Lattice constant a: calculated and measured

### ullmannite-type NiSbSe
| source | value | notes |
|---|---|---|
| DFT (PBEsol) | 6.028 Å | calculated |
| lab | 6.087 Å | diffraction |
| lab | 6.09 Å | - |

### defect chalcopyrite HgAl2Se4 (I-4)
| source | value | notes |
|---|---|---|
| DFT (PBEsol) | 5.737 Å | calculated |
| lab | 5.708 Å | defect chalcopyrite, 298 K |

### defect chalcopyrite HgGa2Te4 (I-4)
| source | value | notes |
|---|---|---|
| DFT (PBEsol) | 6.095 Å | calculated |
| r2SCAN meta-GGA | 6.208 Å | calculated |
| lab | 6.025 Å | tetragonal defect chalcopyrite type |

### cubic double perovskite ScPb2TaO6
| source | value | notes |
|---|---|---|
| DFT (PBEsol) | 8.109 Å | calculated |
| DFT (PBE) | 8.195 Å | calculated |
| HSE06 hybrid DFT | 8.13 Å | calculated |
| r2SCAN meta-GGA | 8.146 Å | calculated |
| lab | 8.136 Å | powder X-ray diffraction |